Ca2MgF6 (space group Immm); HSE06; theoretical Eg^dir 9.18 eV
ZrYTlS6 (space group C2/m, monoclinic); r2SCAN+rVV10; magnetic moment per atom 0.00 μ_B/atom
MgS (space group P42/mnm, tetragonal); r2SCANh; theoretical Eg 4.66 eV
FeSb2O6 (space group P1); r2SCAN+U; largest atomic magnetic moment 3.38 Bohr magnetons; Js 0.00 T; FM stabilisation energy against the most favourable competing order -1 meV per magnetic atom
ScY2C4S (space group Imm2, orthorhombic); r2SCAN; crystal density 4.22 g/cm3; ΔE vs. competing phases 105 meV/atom; cohesive energy per atom 6.54 eV per atom; Fermi-level density of states 0.32 per eV per atom
CuSr2TeO6 (space group I4/m, tetragonal); r2SCAN; E_f -2.02 eV per atom
Cr2Ag2O7 (space group P-1, triclinic); r2SCAN+U; theoretical Eg^dir 1.50 eV
TiPb3O5 (space group P1, triclinic); an optimally tuned hybrid (PBE-based); tuned short-range Hartree–Fock exchange fraction 17.7 %; WF spread Ω for the orbital used to tune the hybrid 3.56 Å²
RuCoF8 (space group P-1, triclinic), pH: 7; a Pourbaix diagram (r2SCAN, with tabulated energies of ions and oxides); energy above the Pourbaix hull at pH = 7 and E = 1.23 V 0.90 eV per atom; fraction of non-O, non-H atoms dissolved or released as gas at pH 7 and 1.23 V 80 %; volume of O-bearing solid corrosion products normalized to the volume of material consumed (pH 7, 1.23 V) 0.5
Cs5O2F5 (space group C2/m, monoclinic); HSE06+D3; E_f -2.31 eV per atom
NdZrB2S (space group P3m1); PBE; E_f -1.07 eV per atom
CdCaCs4Se4 (space group I222, orthorhombic); r2SCAN+rVV10; volume per atom 39.0 Å³/atom
orthorhombic perovskite SnSrO3 (space group Pnma, orthorhombic); r2SCAN+rVV10; E_f -2.57 eV per atom
Al4RhCeSi2 (space group P4/mmm, tetragonal); r2SCAN (remark: the magnetic order is undecided); magnetic moment per atom 0.00 μ_B/atom
CaFeO3 (space group Pnma); r2SCAN+U; E_f -2.23 eV per atom
LuLiK2P2 (space group Ibam, orthorhombic); HSEsol; magnetic moment per atom 0.00 μ_B/atom